| Crystal | Space group | Case | measured | Theory | V/N [Å3/atom] |
|---|---|---|---|---|---|
| ordered Sn0.125Ge0.625Si0.25 | Amm2, orthorhombic | - | - | r²SCAN | 24 |
| LaYSc2Au4Si4 | C2/m | - | - | r²SCAN | 20 |
| Hf2Sn | I4/mcm, tetragonal | - | - | r²SCAN+rVV10+SOC | 22 |
| Zr2CO | R-3m, rhombohedral | - | - | r²SCAN+rVV10 | 13 |
| BaS2O6 | R3, rhombohedral | - | - | SevenNet-0+D3(BJ) (machine-learned potential) | 19 |
| MgZnSe2 | Pmc21 | - | - | r²SCAN | 25 |
| AuIn4AlTe8 | P-42m | - | - | PBEsol | 33 |
| stishovite (SiO2) | P42/mnm | -2% uniaxial strain along [100] | unstrained SiO2 (P42/mnm): volume 7.75 Å³/atom (diffraction) | mBEEF | 8 |
| BaSr2Ca3As6 | R32, rhombohedral | - | - | PET-MAD-S 1.6+D3(BJ) (machine-learned potential) | 29 |
| Sc2RhPt | P4/mmm, tetragonal | - | - | HSE06 | 17 |
| ordered Mg0.5Cd0.5S | I-42d, tetragonal | - | - | MACE-MPA-0 (machine-learned potential) | 25 |
| Ca2In4S5O3 | Cm, monoclinic | - | - | PBEsol | 19 |
| Fe2Pd4CuPt | Cmmm, orthorhombic | P = 4 GPa | - | MACE-MPA-0 (machine-learned potential) | 14 |
| ruthenium metal (Ru) | Fm-3m, cubic | - | Ru (P63/mmc): volume 13.55 Å³/atom (diffraction) | AM05 | 13 |
| MgZn5S3Se3 | P3m1 | -1.2% biaxial strain in the (0001) plane | - | MACE-MPA-0 (machine-learned potential) | 22 |
| SrRh2As2 | I4/mmm, tetragonal | - | - | vdW-DF3-opt1 | 20 |
| Cs3RbAs4H4 | P1, triclinic | P = 1 GPa | - | LDA | 23 |
| ordered VS1.5Te0.5 | P3m1, trigonal | - | - | rVV10 | 20 |
| cubic barium dichloride | - | - | volume 32.95 Å³/atom (diffraction) | PBEsol | 31 |
| TaVW2 | Imm2, orthorhombic | - | - | optB86b-vdW | 16 |
| ZrWTi2 | Fm-3m, cubic | - | - | MACE-MPA-0 (machine-learned potential) | 18 |
| Mg4ZnCdS6 | C2/m, monoclinic | P = 5 GPa | - | r²SCAN | 17 |
| AuCd-type MoPt | - | [001] axis strained uniaxially by -1% | - | r²SCAN | 15 |
| Hf4InC2Se | P-6m2 | - | - | PBEsol | 16 |